Computed values

cobalt antimonate (No. 136) was studied in vdW-DF3-opt2 (remark: in its own antiferromagnetic order), where its magnetization M equals 0.00 Bohr magnetons per atom.
Within revTPSS, filled skutterudite CaFe4Sb12 is found to have a magnetization M of 0.11 Bohr magnetons per atom.
L12 TaRh3 (No. 221) was studied in vdW-DF2, where its magnetization M equals 0.00 Bohr magnetons per atom.
Fe3Al2Si4 (Cmcm) was studied in vdW-DF3-opt2, where its magnetization M equals 0.00 Bohr magnetons per atom.
Within vdW-DF2, cubic perovskite thallium manganese chloride (No. 221) (remark: in its own antiferromagnetic order) is found to have a magnetization M of 0.00 Bohr magnetons per atom.
Within BLYP, cadmium ferrite (CdFe2O4) (remark: in its own antiferromagnetic order) is found to have a magnetization M of 0.00 Bohr magnetons per atom.
CdCl2-type NiI2 (R-3m) was studied in vdW-DF2 (remark: in its own antiferromagnetic order), where its magnetization M equals 0.00 Bohr magnetons per atom.
Within revTPSS, FeB-type LaSi (Pnma) is found to have a magnetization M of 0.00 Bohr magnetons per atom.
Within PBE+D3, La5Ge3 (P63/mcm) is found to have a magnetization M of 0.00 Bohr magnetons per atom.
Within r2SCAN-L, FeAl (Pm-3m) (remark: in its own antiferromagnetic order) is found to have a magnetization M of 0.00 Bohr magnetons per atom.
uranium diarsenide (No. 129) was studied in HSE06 (remark: in its own antiferromagnetic order), where its magnetization M equals 0.00 Bohr magnetons per atom.
Within vdW-DF3-opt2, NaYbS2 (No. 166) (remark: in its own antiferromagnetic order) is found to have a magnetization M of 0.00 Bohr magnetons per atom. In the lab, NaYbS2 (R-3m) shows a saturation moment per atom of 0.4 μB (in a saturating field, in the basal plane, high-field magnetization).
copper metaborate (No. 122) was studied in r2SCAN+D4, where its magnetization M equals 0.10 Bohr magnetons per atom.
Within BEEF-vdW, C14 ScMn2 (P63/mmc) is found to have a magnetization M of 0.07 Bohr magnetons per atom.
Within vdW-DF3-opt2, CoBr2 (P-3m1) (remark: in its own antiferromagnetic order) is found to have a magnetization M of 0.00 Bohr magnetons per atom.
Within vdW-DF-cx, Heusler Co2FeSi is found to have a magnetization M of 1.34 Bohr magnetons per atom. In experiments on it, the net moment is 1.49 μB/atom (at 5 K, by SQUID magnetometry, on a polycrystal).
Within r2SCANh, Cu2MnAl Heusler alloy (No. 225) is found to have a magnetization M of 0.92 Bohr magnetons per atom. Experimentally, it has a saturation moment per atom of 1.02 μB (0 K).
manganese bismuth telluride (No. 166) was studied in HSE06 (remark: in its own antiferromagnetic order), where its magnetization M equals 0.00 Bohr magnetons per atom.
Within LDA, CaCu5-type lanthanum pentanickel is found to have a magnetization M of 0.05 Bohr magnetons per atom.
Ru2MnGe (No. 225) was studied in BEEF-vdW (remark: in its own antiferromagnetic order), where its magnetization M equals 0.00 Bohr magnetons per atom.
rhombohedral titanium trifluoride (No. 167) was studied in RPBE, where its magnetization M equals 0.25 Bohr magnetons per atom.
Heusler Rh2MnSn (Fm-3m) was studied in PBE (remark: in its own antiferromagnetic order), where its magnetization M equals 0.00 Bohr magnetons per atom. When Rh2MnSn (Fm-3m) is measured, the saturation moment per atom is 0.775 μB (L2_1).
Within vdW-DF3-opt2, palladium (No. 225) is found to have a magnetization M of 0.13 Bohr magnetons per atom.
Within optB88-vdW, Mn2O3 (Pbca) (remark: in its own antiferromagnetic order) is found to have a magnetization M of 0.00 Bohr magnetons per atom.